ZrTiF6 (Fm-3m): calculated and measured properties

Volume. Measurements give 17.29 Å³/atom (diffraction). Calculations give 17.61 Å³/atom with hybrid DFT (HSE06), 17.63 Å³/atom with r2SCAN+U, 17.41 Å³/atom with DFT (PBE), 17.16 Å³/atom with r2SCAN+rVV10, 17.39 Å³/atom with r2SCANh and 17.28 Å³/atom with DFT (r2SCAN).